Simulation summary

Sc-Rh-In compound ScRhIn5 (P4/mmm, no. 123) / LDA / calculated band gap 0.00 eV
hexagonal CrSi2 / HSE06 / calculated band gap 1.40 eV; vs expt.: band gap 0.4 eV (hexagonal C40, quoted from earlier experiments)
ZnInGaSe3Te (P1, no. 1), P1 configuration, 67% heteroatomic pairs / GW (G0W0 from r2SCAN) / calculated band gap 2.06 eV
In2Ga3As2Sb3 (R3m, no. 160) / GAM / calculated band gap 0.00 eV
PbFI, sheet / GW (G0W0 from r2SCAN) / calculated band gap 4.03 eV
K2Li4SbAs (Pmm2), +0.75% biaxial strain in the (001) plane / DD-r2SCANH / calculated band gap 1.79 eV
Cs2SnBr4I2 (I4/mmm, no. 139) / HSEsol / calculated band gap 1.64 eV; vs expt.: Cs2SnBr4I2 (alloy, Fm-3m): band gap 1.63 eV (film, from diffuse reflectance spectra)
AgCuAlInTe4 (I-4, no. 82) / PBEsol / calculated band gap 0.18 eV
La-Pd compound La2Pd (R-3m, no. 166) / N12 / calculated band gap 0.00 eV
Al2PAs (R-3m) / sX-LDA / calculated band gap 0.66 eV
HfZrSn2O8 (hafnium zirconium tin oxide) (P422, no. 89) / PBEsol / calculated band gap 2.97 eV
InAl3B2N6 (P3m1, no. 156), P = 10 GPa / PBE0 / calculated band gap 2.93 eV
In4GaN2As3 (Cm, no. 8) / PBEsol / calculated band gap 0.00 eV
Zr2Pt2GaBi (I-42d), +2% biaxial strain in the (110) plane, other dimensions held / HSE06 / calculated band gap 1.12 eV
Ru-Pt-Ag-Al compound RuPtAgAl (F-43m, no. 216) / r2SCAN / calculated band gap 0.00 eV
SnWO5 (tin tungsten oxide) (C2, no. 5), +2% [010] uniaxial strain / evGW@r2SCAN / calculated band gap 4.66 eV
Ca4Ni4Ga (C2/m) / v2-sregTM / calculated band gap 0.00 eV
GeS (Amm2), on the lattice of SnS / HSE06 / calculated band gap 0.29 eV; vs expt.: unstrained GeS (Pnma): band gap 1.77 eV (298 K)
Ba2RuFeS6 (Fm-3m) / WC / calculated band gap 0.00 eV
MgAl2Nb6C3 (magnesium aluminum niobium carbide) (Cc, no. 9) / HSE06 / calculated band gap 0.00 eV
CH6N4O4 (P21/c, no. 14), P = 4 GPa / HSE06+D3 / calculated band gap 3.50 eV
V-Au compound VAu4 (C2/m, no. 12), +3% biaxial (100) strain at constant perpendicular cell length / PBEsol / calculated band gap 0.00 eV
CsK2InBr4 (cesium potassium indium bromide) (I4/mmm, no. 139), P = 1 GPa / DD-RSH-CAM / calculated band gap 4.26 eV
RuO4 (ruthenium oxide) (C2/c, no. 15), (001) in-plane biaxial strain of +2% / r2SCANh / calculated band gap 3.31 eV
W-Al compound WAl8 (I4/mmm, no. 139) / rev-vdW-DF2 / calculated band gap 0.00 eV
CuFeBr2I2 (P1, no. 1), (001) in-plane biaxial strain of +2% / GW (G0W0 from r2SCAN) / calculated band gap 1.96 eV
AgZnAlSe3 (silver zinc aluminum selenide) (Cm, no. 8), Cm configuration, 57% heteroatomic pairs / r2SCAN / calculated band gap 1.09 eV
VTiMoS6 (vanadium titanium molybdenum sulfide) (P3m1, no. 156), in the unit cell of WTiMoS6 / HSE06+D3(BJ) / calculated band gap 0.00 eV
Sr-Ir-Ni compound SrIrNi (Imma, no. 74), +1.6% [100] uniaxial strain / HSE12s+SOC / calculated band gap 0.00 eV
IrSn (R-3m) / HSE06 / calculated band gap 0.00 eV
Mg-Rh-Al compound Mg2RhAl (P63/mmc, no. 194) / HISS / calculated band gap 0.00 eV
CdSnAsP (C2, no. 5) / PBEsol / calculated band gap 0.00 eV